DFT results

When the (111) facet of antifluorite Mg2Sn in No. 225 (3.9 Å film) is calculated with DFT (PBE), the computed minimum direct energy gap is 0.784 eV. Experiment gives bulk Mg2Sn (Fm-3m) a smallest direct gap of 1.2 eV.
When the (110) facet of zinc-blende HgTe (4.7 Å film) is calculated with DFT-LDA, the computed minimum direct energy gap is 1.173 eV. In the lab, bulk HgTe (F-43m) shows a band gap of 0 eV (a semimetal, at an unstated temperature).
We ran DFT (PBE) on the (11-20) surface of Zn2SeTe in P3m1 (4.2 Å film) and found that its computed minimum direct energy gap is 2.649 eV. As measured, bulk ZnSe0.5Te0.5 (alloy, F-43m) has a band gap of 2.3 eV.
When a 2D sheet of ordered Sn0.5Ge0.5SSe in No. 10 (3 layers) is calculated with PBEsol+D3(BJ) (remark: doubtful: the gap is so narrow that the bands may be crossed or inverted), the computed minimum direct energy gap is 0.322 eV.
We ran HSE06@PBE on the (111) facet of vacancy-ordered double perovskite Cs2SnCl6 (11.9 Å film) and found that its computed minimum direct energy gap is 4.204 eV. Experiment gives bulk Cs2SnCl6 (cubic vacancy-ordered double perovskite, Fm-3m) an optical gap of 3.97 eV (powder, UV-visible reflectance/absorption).
When the (11-20) facet of ordered LiTa0.5Nb0.5O3 in No. 148 (10.4 Å film) is calculated with HSE06@PBE (remark: doubtful: the cells may differ in a second way, such as a distortion that only some of them made, so their differences needn't come from the stated change), the computed minimum direct energy gap is 5.177 eV.
When hexagonal antiperovskite Ba3NSb in P63/mmc is calculated with HSE06 hybrid DFT, the computed minimum direct energy gap is 1.487 eV.
We ran PBE+D3 on BiCuSeO in No. 129 and found that its computed minimum direct energy gap is 0.307 eV.
When the (110) facet of zinc-blende AlP in No. 216 (15.5 Å film) is calculated with HSE06@PBE, the computed minimum direct energy gap is 2.416 eV. In the lab, bulk AlP (F-43m) shows a smallest direct gap of 3.55 eV (300 K).
When the (100) facet of GaB2As3 in No. 44 (3.6 Å film) is calculated with DFT (PBE), the computed minimum direct energy gap is 1.559 eV.
We ran HSE06@PBE on the (0001) facet of corundum-type In2O3 in No. 167 (4.9 Å film) and found that its computed minimum direct energy gap is 2.688 eV. Experiment gives bulk In2O3 (cubic bixbyite, Ia-3) a band gap of 2.7 eV (single crystal, photoemission).
When the (11-20) facet of B2NP in No. 160 (8.7 Å film) is calculated with HSE06 hybrid DFT, the computed minimum direct energy gap is 1.848 eV.
When the (010) surface of GeSc2SeTe3 in Imm2 (14.5 Å film) is calculated with HSE06 hybrid DFT, the computed minimum direct energy gap is 0.955 eV.
When a 2D sheet of WSTe in No. 160 (2 layers) is calculated with DFT-LDA (remark: doubtful: the gap is so narrow that the bands may be crossed or inverted), the computed minimum direct energy gap is 0.452 eV.
We ran HSE06 hybrid DFT on the (11-20) surface of In3PAs2 in P3m1 (8.5 Å film) and found that its computed minimum direct energy gap is 1.682 eV. Measurements on bulk In3PAs2 (alloy, F-43m) find a band gap of 0.7 eV (0 K, transmission edge and photoluminescence).
When the (11-20) facet of TlBiSeTe in No. 160 (8.7 Å film) is calculated with r2SCAN meta-GGA, the computed minimum direct energy gap is 1.332 eV.
When the (100) facet of SiC in No. 12 (14.9 Å film) is calculated with DFT-LDA, the computed minimum direct energy gap is 0.879 eV. When bulk SiC (3C, F-43m) is measured, the smallest direct gap is 6.0 eV (298 K).
We ran HSEsol on the (100) facet of HfNF in No. 31 (6.6 Å film) and found that its computed minimum direct energy gap is 3.231 eV.
We ran optB86b-vdW on the (110) facet of chalcopyrite AgInSe2 (13.1 Å film) and found that its computed minimum direct energy gap is 0.783 eV. In the lab, bulk AgInSe2 (chalcopyrite, I-42d) shows a band gap of 1.24 eV.
When the (11-20) facet of ordered Mg0.75Zn0.25O in No. 156 (6.6 Å film) is calculated with r2SCAN+D4, the computed minimum direct energy gap is 2.843 eV.
We ran HSE06 hybrid DFT on a 2D sheet of CuCl in No. 138 (2 layers) and found that its computed minimum direct energy gap is 3.868 eV. Measurements on bulk CuCl (F-43m) find a band gap of 3.4 eV.
When the (100) surface of stishovite (SiO2) in P42/mnm (12.7 Å film) is calculated with HSE06@PBE, the computed minimum direct energy gap is 6.548 eV. When bulk SiO2 (P42/mnm) is measured, the optical gap is 8.75 eV (single crystal, 290 K, optical absorption threshold).
We ran optB86b-vdW on ε-GaTe in No. 187 and found that its computed minimum direct energy gap is 0.592 eV. In experiments on GaTe (P63/mmc), the smallest direct gap is 1.45 eV (film, optical transmission).
We ran PBE0@PBE on the (11-20) surface of wurtzite AlAs in P63mc (10.0 Å film) and found that its computed minimum direct energy gap is 3.057 eV. Experimentally, bulk AlAs (cubic, F-43m) has a smallest direct gap of 2.95 eV.
When the (0001) facet of alpha-quartz GeO2 in No. 154 (9.5 Å film) is calculated with PBE0@PBE, the computed minimum direct energy gap is 6.313 eV. Measurements on bulk GeO2 (hexagonal, quartz type, P3121) find a band gap of 6.6 eV.
When the (010) facet of Nb2O5 in No. 59 (6.4 Å film) is calculated with HSE06@PBE, the computed minimum direct energy gap is 4.749 eV. Experiment gives bulk Nb2O5 (orthorhombic T-phase, Pbam) a band gap of 3.42 eV (powder, UV-vis spectroscopy).
When a sheet of AlBr3 in C2/m (1 layer) is calculated with HSE06@PBE, the computed minimum direct energy gap is 5.279 eV.
When the (001) surface of rock-salt NaBr in Fm-3m (15.1 Å film) is calculated with HSE06@PBE, the computed minimum direct energy gap is 5.259 eV. Experiment gives bulk NaBr (NaCl structure, Fm-3m) a band gap of 7.5 eV (approximate value).
When a (110) slab of InP (about 10 Å thick, with Sb for the outermost P) is calculated with AM05, the computed minimum direct energy gap is 0.495 eV.
We ran r2SCAN meta-GGA on the (10-10) surface of wurtzite AlN in P63mc (8.1 Å film) and found that its computed minimum direct energy gap is 3.151 eV. Experiment gives bulk AlN (2H, P63mc) a band gap of 6.2 eV (direct).
When the (11-20) facet of TiSiC2 in No. 156 (6.5 Å film) is calculated with DFT (PBEsol), the computed minimum direct energy gap is 0.854 eV.
We ran HSE06@PBE on ordered SnS1.25Se0.75 in No. 6 and found that its computed minimum direct energy gap is 1.493 eV. When SnS1.25Se0.75 (alloy, P-3m1) is measured, the optical gap is 1.71 eV (300 K, piezoreflectance).